Computed values

ordered Sn0.5Ge0.5Se0.5Te0.5 (Pm, no. 6); HSEsol; calculated band-gap energy: 0.81 eV
H4MnO2Cl2 (C2/m); r²SCAN (remark: not the ground state); calculated band-gap energy: 3.05 eV
zinc-blende CdTe, (110) facet, 9.3 Å thick; GGA-PBE; calculated band-gap energy: 1.39 eV [observed: bulk CdTe (F-43m): band gap = 1.56 eV (bulk)]
HfZrSi2 (P21/m), (010) surface, 7.6 Å film; PW91; calculated band-gap energy: 0.00 eV
KLuS2 (R-3m, no. 166), (11-20) facet, 8.0 Å thick; HSE06@PBE; calculated band-gap energy: 3.66 eV [observed: KLuS2 (R-3m): optical gap = 4.03 eV (at room temperature, by photoluminescence excitation, on Eu-doped single-crystalline platelets)]
In2SeS (Cm), sheet, 2 layers; HSE06@PBE; calculated band-gap energy: 2.37 eV
SrPbNb2O6 (Fm-3m, no. 225); GGA-PBEsol; calculated band-gap energy: 0.00 eV
S-phase MgCuAl2, (001) facet, 14.2 Å thick; PBE+D3(BJ); calculated band-gap energy: 0.00 eV
In5GaSe6 (Cm, no. 8), ultrathin sheet, 1 monolayer; r2SCAN+D3(BJ); calculated band-gap energy: 1.97 eV
ordered Cd0.25Zn0.75O (P3m1, no. 156), (11-20) facet, 4.9 Å thick; LDA; calculated band-gap energy: 1.31 eV [observed: Cd0.25Zn0.75O (alloy, P63mc): band gap = 2.46 eV (film, near-band-edge luminescence)]
theta-Al2O3 (C2/m); mBJ; calculated band-gap energy: 6.51 eV [observed: band gap = 7.4 eV (θ)]
ordered Ta0.5Nb0.5AsO5 (P4mm, no. 99); r²SCAN; calculated band-gap energy: 3.73 eV
Al2SSe (P-6m2); LDA+SOC; calculated band-gap energy: 1.03 eV
tetragonal BaSnF4; HSE06@PBE; calculated band-gap energy: 4.47 eV
Au2SnTe3 (Imm2, no. 44), (100) facet, 6.8 Å thick; GGA-PBE; calculated band-gap energy: 0.00 eV
h-WO3 (P6/mmm, no. 191); B3LYP; calculated band-gap energy: 2.12 eV [observed: WO3 (P6/mmm): band gap = 2.81 eV (nanostructure, UV-vis diffuse reflectance)]
NiCu2 (Fm-3m, no. 225); vdW-DF-cx; calculated band-gap energy: 0.00 eV
FePd (R-3m, no. 166), (11-20) facet, 8.0 Å thick; GGA-PBE; calculated band-gap energy: 0.00 eV
6H-ZnS; HSE06@PBE; calculated band-gap energy: 3.19 eV [observed: band gap = 3.84 eV (6H)]
delta-TaNi3; GGA-PBEsol; calculated band-gap energy: 0.00 eV
ordered Mg0.5Zn0.5O (P-6m2, no. 187), (11-20) facet, 8.8 Å thick; HSE06@PBE; calculated band-gap energy: 2.91 eV [observed: Mg0.5Zn0.5O (alloy): band gap = 4.5 eV (film, metastable solid solution)]
CuGaTe2 (R-3m, no. 166), (11-20) facet, 4.0 Å thick; GGA-PBEsol; calculated band-gap energy: 1.15 eV [observed: bulk CuGaTe2 (phase not stated): band gap = 1.23 eV (298 K, direct)]
antifluorite K2S; HSE06@PBE; calculated band-gap energy: 3.56 eV
ordered Al0.75Ga0.25N (P-43m, no. 215); GGA-PBEsol; calculated band-gap energy: 3.32 eV [observed: Al0.75Ga0.25N (alloy, P63mc): band gap = 5.2 eV (film, doped, 295 K, photoluminescence)]
ordered Sc0.25Ga0.5Al0.25N (P-42m, no. 111); rev-vdW-DF2; calculated band-gap energy: 2.32 eV
PbBr2 (Cmce, no. 64); LAK; calculated band-gap energy: 3.04 eV [observed: PbBr2 (Pnma): band gap = 4.1 eV (8 K, two-photon excitation spectroscopy)]
BaTeS2 (P-421m, no. 113); GGA-PBE; calculated band-gap energy: 1.21 eV
Ge6TeS5, ultrathin sheet; GGA-PBE; calculated band-gap energy: 1.23 eV
Sn (Ia-3), (110) surface, 8.4 Å film, hydrogen-capped; vdW-DF2 (remark: doubtful: the gap is so narrow that the bands may be crossed or inverted); calculated band-gap energy: 0.02 eV [observed: bulk Sn (α (gray tin)): band gap = 0.0 eV]
YAlN2 (P3m1), (11-20) surface, 3.4 Å film; GGA-PBEsol; calculated band-gap energy: 1.71 eV
rutile SnO2, (100) facet, 7.2 Å thick; HSE06@PBE; calculated band-gap energy: 2.86 eV [observed: SnO2 (P42/mnm): band gap = 3.5 eV (n-type electrode)]
C (Fd-3m), (111) surface, 8.2 Å film, hydrogen-capped; GGA-PBE (remark: doubtful); calculated band-gap energy: 4.38 eV [observed: C (diamond, Fd-3m): band gap = 5.47 eV (undoped)]